Computed values

Re2P [Pnma] was studied in r2SCAN+rVV10, where its bulk modulus K equals 324 GPa. Experiment gives it a bulk modulus of 304 GPa (powder).
Within HSE06+D3, CoGa3 [P42/mnm] is found to have a unit cell dimension a of 6.115 Å and a c lattice constant of 6.242 Å. As measured, it has a = 6.23, c = 6.431 Å.
Within revTPSS, Na2SiO3 [Cmc21] is found to have a unit cell dimension a of 10.603 Å, a length of lattice vector b of 6.130 Å and a c lattice constant of 4.838 Å. Experiment gives it a = 10.43, b = 6.02, c = 4.81 Å (diffraction, on the paper's own axes).
Within optB86b-vdW, Ru2Si3 [Pbcn] is found to have a unit cell dimension a of 11.103 Å, a length of lattice vector b of 8.985 Å and a c lattice constant of 5.556 Å. In the lab, it shows a = 10.991, b = 8.905, c = 5.495 Å (diffraction, on the paper's own axes).
Within LDA, C15 YFe$_2$ is found to have a unit cell dimension a of 7.017 Å. As measured, YFe2 (Fd-3m) has a = 7.363 Å (MgCu2 type (C15)).
Ba$_2$B$_6$O$_9$(OH)$_4$ [P2$_1$] was studied in revPBE, where its formation energy per atom equals -2.13 eV/atom.
CeWO4Cl [Pc] was studied in HSE06, where its formation energy per atom equals -2.71 eV/atom.
cubic Laves phase NbCr$_2$ was studied in revPBE, where its formation energy per atom equals -0.03 eV/atom. Experiment gives it a formation enthalpy of -8.701 kJ/mol (drop solution calorimetry).
Within BLYP, L12 scandium trialuminide is found to have a bulk modulus K of 75 GPa. Measurements on it find a bulk modulus of 91.5 GPa (L12 ordered cubic, 298 K).
Within r2SCAN+D3, chalcopyrite lithium indium ditelluride is found to have a unit cell dimension a of 6.431 Å and a c lattice constant of 12.597 Å. As measured, it has a = 6.398, c = 12.46 Å.
Within PBE0, halite (table salt) is found to have a C$_{33}$ of 51.2 GPa, a C$_{44}$ of 13.1 GPa and a C$_{66}$ of 13.1 GPa. Measurements on it find a C44 of 12.6 GPa (single crystal, 298 K, adiabatic) and a C66 of 12.8 GPa (single crystal).
Within r2SCAN+D3, paraelectric antimony sulfide iodide [Pnma] is found to have a formation energy per atom of -0.38 eV/atom. When SbSI (phase not stated) is measured, the formation enthalpy is -25.4 kcal/mol (vapour pressure measurement).
Within RPBE, fluorite-type terbium(IV) oxide (4f electrons in the valence) is found to have a unit cell dimension a of 5.367 Å. Experimentally, it has a = 5.213 Å (fluorite, 298 K).
Within PBEsol, tritantalum pentanitride [Cmcm] (remark: the highest polar mode's) is found to have a ν$_{TO}$(Γ) of 840 cm-1.
Within BLYP, Mn3O4 [I41/amd] is found to have a unit cell dimension a of 5.796 Å and a c lattice constant of 9.785 Å. Experiment gives Mn3O4 (I41/amd) a = 5.763, c = 9.456 Å (diffraction).
B2 PdAl [Pm-3m] was studied in RPBE, where its formation energy per atom equals -0.85 eV/atom. As measured, PdAl (phase not stated) has a formation enthalpy of -180 kJ/mol.
Within PBE0, ReCl3 [R-3m] (remark: it relaxed far from the starting structure) is found to have a calculated band gap of 2.52 eV.
Within optB88-vdW, alpha-cadmium(II) sulfate is found to have a unit cell dimension a of 6.587 Å, a length of lattice vector b of 4.730 Å and a c lattice constant of 4.773 Å. In experiments on it, a = 6.558, b = 4.698, c = 4.719 Å (diffraction, on the paper's own axes).
cotunnite (lead dichloride) was studied in AM05, where its unit cell dimension a equals 7.685 Å, its length of lattice vector b equals 4.516 Å and its c lattice constant equals 9.323 Å. Measurements on it find a = 7.608, b = 4.525, c = 9.03 Å (on the paper's own axes).
Within LDA, calcium metavanadate [C2/m] is found to have a unit cell dimension a of 9.674 Å, a length of lattice vector b of 3.586 Å, a c lattice constant of 7.036 Å and an angle between the a and c axes of 104.79 deg. In the lab, it shows a = 10.063, b = 3.674, c = 7.04 Å (powder, synchrotron X-ray diffraction, on the paper's own axes).
Within PBE, Rh$_2$Si [Pnma] is found to have a unit cell dimension a of 5.476 Å, a length of lattice vector b of 3.958 Å and a c lattice constant of 7.431 Å. In experiments on it, a = 5.41, b = 3.93, c = 7.38 Å (X-ray diffraction, on the paper's own axes).
Within PBEsol, monoclinic thallium gallium selenide is found to have an average volume per atom of 27.6 A^3/atom. In the lab, it shows a volume of 28.00 Å³/atom (diffraction).
Ce$_3$Ga$_3$Ge$_2$O$_{10}$S$_3$ [P-62c] was studied in AM05, where its net spin moment equals 0.14 μB per atom.
Within BLYP, zirconium tungstate [P2$_1$3] is found to have a formation energy per atom of -2.72 eV/atom.